DFT results

Task: estimate the PBEsol0 result for Ta substituting for Y (site 4 of 4) in Ba3Y4O9 in #146 (25% Ta).
Answer: calculated largest energy gap near the Fermi level 4.132 eV
Measurements on undoped Ba3Y4O9 (R3) find a band gap of 5.59 eV (powder, diffuse reflectance).

Q: What does MS1 give for CsKSiH6 in #216?
A: The calculated largest energy gap near the Fermi level is 2.932 eV and the calculated electronic gap between occupied and empty levels is 2.932 eV.